DFT results

Na2MgPb [#194] by r²SCAN → unit-cell parameter a 5.086 Å, c-axis lattice parameter 10.10 Å [expt.: a = 5.11 Å (single crystal, 293 K, single-crystal X-ray diffraction)]
tantalum monoboride [#225], neutral B monovacancy (V_B), 32-atom cell, Ta-rich by PBEsol → energy of formation 0.24 eV
TeSe [C2], (100) surface, 16.7 Å film by MS2 → VBM depth below vacuum 5.21 eV
Y4AgHg2In [#166] by LDA → D(E) averaged from about 0.2 eV below to about 0.2 eV above E_F 1.037 states/eV per atom
beta-germanium nitride [#176], (0001) surface, 4.7 Å film by PBE → mean nearest-neighbour distance 1.815 Å, height difference between the highest and lowest nuclei in the film 3.849 Å, smallest interatomic separation 1.762 Å
MoSi2-type Ti2Zn by PBE (remark: doubtful: it includes the strain energy of another functional's geometry) → ΔE_f -0.14 eV/atom
BGaAlP3 [#44], (010) surface, 3.6 Å film by PBE+D3 → E_vac − E_CBM 3.92 eV
ordered NbAs0.5P0.5 [#44], (010) surface, 3.4 Å film by r²SCAN → surface energy γ 1.89 J/m2